Simulation summary

According to r²SCAN, a neutral Si vacancy (site 2 of 4) in PbGeSi4 [P3m1] (24-atom cell) has a mean outward NN displacement Δr around the defect of -0.591 angstrom and a largest host-atom relaxation distance of 2.178 angstrom.

According to GGA-PBEsol, S on the Se site (S(Se)) (site 1 of 2) in Cd3Se2Te [P21] (1 in 8) has a unit cell dimension a of 4.384 angstrom, a unit cell dimension b of 7.159 angstrom, a length of lattice vector c of 11.60 angstrom, an average nearest-neighbor distance at the 4-coordinate dopant site of 2.559 angstrom and a relative change in volume per atom of -1.050 %.

According to GGA-PBEsol, a (11-20) slab of AlCo2Si2 [P-3m1] (3.9 Å film) has a DOS within ~0.2 eV of EF of 0.657 states/eV per atom.

At the SevenNet-0+D3(BJ) (machine-learned potential) level, a 2D sheet of InBi2SbS2Te4 [Pm] (2 layers) shows a cleavage energy Ecl of 0.41 J/m2.

According to PBE+D3(BJ), a 2D sheet of ZnMgCl4 [C2/m] (2 layers) has a conduction band minimum below the vacuum level of 3.37 eV.

At the PBEsol+D3(BJ) level, the (11-20) surface of HgZn4S5 [R3m] (5.8 Å film) shows a calculated lowest direct bandgap of 2.301 eV.

According to GGA-PBE, a (1 0 0) slab of CoFeB2 [Pmn21] (4.5 Å film) has a total magnetic moment per atom of 0.38 μ_B/atom.

According to vdW-DF2, TiSSe [P3m1] has a DOS within ~0.2 eV of EF of 0.224 states/eV per atom and a mean Fermi speed of 3.388 10⁵ m/s.

According to rSCAN, In2CdSe3S [P1] (remark: doubtful: it includes the strain energy of another functional's geometry) has an E_form of -0.73 eV/atom.

At the r²SCAN level, S on the N site (S(N)) (next to 3 Si) in Sn3Si3N8 [P-6] (1 in 16) shows an energy of substitution of 3.38 eV.

At the AM05 level, InAl2B3SbAs5 [Cm] (remark: doubtful: it includes the strain energy of another functional's geometry) shows a ΔH_mix relative to Al2InB3Sb6 (Cm) and Al2InB3As6 (Cm) of -36.58 meV/atom.

Experimentally, RuTi (Pm-3m) has a formation enthalpy of -154 kJ/mol (calorimetry). At the PET-OMAD-S (machine-learned potential) level, CsCl-type RuTi shows an E_form of -0.75 eV/atom.

According to GGA-PBE, Si on the Ga site (Si(Ga)) in GaTi2As3 [P-6m2] (1 in 4) has an energy of substitution of 0.40 eV.

According to optB86b-vdW, a (0 0 1) slab of Zr2HfN3 [Immm] (9.6 Å film) has a DOS within ~0.2 eV of EF of 0.386 states/eV per atom.

At the GGA-PBE level, a (1 0 0) slab of ZnMgO2 [Pmn21] (6.6 Å film) shows a mean NN distance of 1.927 angstrom, a slab thickness between the outermost nuclei of 5.007 angstrom and a smallest interatomic separation of 1.892 angstrom.

At the GGA-PBEsol level, delta′-Ti2N [I41/amd] shows a DOS within ~0.4 eV of EF of 0.482 states/eV per atom.

According to r²SCAN+rVV10, Na2S3 [Cmc21] has a harmonic mean of the directional hole effective masses of 1.666 m₀.

At the GGA-PBEsol level, a 2D sheet of Cr2AsPS8 shows an ionisation energy of 5.68 eV.

In experiments on ScAs (Fm-3m), the band gap is 0 eV (metallic, no gap). According to WC, rock-salt ScAs [Fm-3m] has a calculated band gap of 0.00 eV.

At the GGA-PBE level, a (1 1 0) slab of NaCl-type SnSb (17.2 Å film) shows an E_vac − EF of 4.43 eV.

According to DFT-LDA, the (11-20) surface of Hg5SSe4 [R3m] (4.3 Å film) has an ionisation energy of 5.57 eV.

According to PET-MAD-S 1.6 (machine-learned potential), a neutral vacant C site (Va(C)) in B1 TiC (32-atom cell, Ti-rich) has a defect formation enthalpy ΔHf of -1.43 eV.

According to WC, a (0 1 0) slab of NbTaP2 [Pc] (4.7 Å film) (remark: doubtful: it includes the strain energy of another functional's geometry) has a γ_surf of 2.34 J/m2.

At the revTPSS level, B on the Si site (B(Si)) in Si3C5 [P-43m] (1 in 12) shows a calculated max. energy gap near EF of 1.200 eV and a calculated energy separation between the highest filled and lowest empty states of 0.000 eV.

According to GGA-PBEsol, a (0 1 0) slab of In2Sc2YN5 [Immm] (7.0 Å film) has a mean NN distance of 2.270 angstrom, a slab thickness between the outermost nuclei of 4.673 angstrom and a smallest interatomic separation of 2.228 angstrom.

At the rev-vdW-DF2 level, a 2D sheet of romarchite (SnO) (4 layers) shows a mean NN distance of 2.245 angstrom, a thickness between the outermost atoms of 17.02 angstrom and an average spacing between adjacent layers of 4.890 angstrom.

At the DFT-LDA level, CoOsSb4 [P2/m] shows a wavenumber of the lowest-lying optical phonon at the Brillouin zone centre (negative if imaginary) of 97.28 cm^-1.

At the r²SCAN level, Zr2La2O7 pyrochlore shows a me* of 1.07 m₀.

At the GGA-PBEsol level, a 2D sheet of Al2SeS [R3m] (3 layers) shows a calculated lowest direct bandgap of 2.351 eV.

At the SevenNet-0+D3(BJ) (machine-learned potential) level, Ta2HfSrO8 [Cm] shows a mean atomic volume of 13.9 Å3/atom.

At the r²SCAN level, Ga3AlP4 [P-43m] shows a mean atomic volume of 20.3 Å3/atom.

At the PBE+D3(BJ) level, a (1 1 0) slab of GaInP2 [Pmn21] (3.6 Å film) (remark: doubtful: it includes the strain energy of another functional's geometry) shows a γ_surf of 0.89 J/m2.